titanium monosilicide (space group Cmmm), +0.5% uniaxial strain along [001] by WC -> computed E_gap 0.00 eV; vs expt.: unstrained TiSi (Pnma): band gap 0 eV (metallic, no gap)
B1 Si1 Ti3 (space group Cmcm), at 4 GPa by HSEsol -> computed E_gap 0.00 eV
foordite tin niobate, +1.5% biaxial strain in the (001) plane by PBE0 -> computed E_gap 3.25 eV; vs expt.: unstrained SnNb2O6 (C2/c): band gap 2.3 eV
Fe2 Ge1 Mn1 Si1 (space group Pmm2) by HSE06 hybrid DFT -> computed E_gap 0.00 eV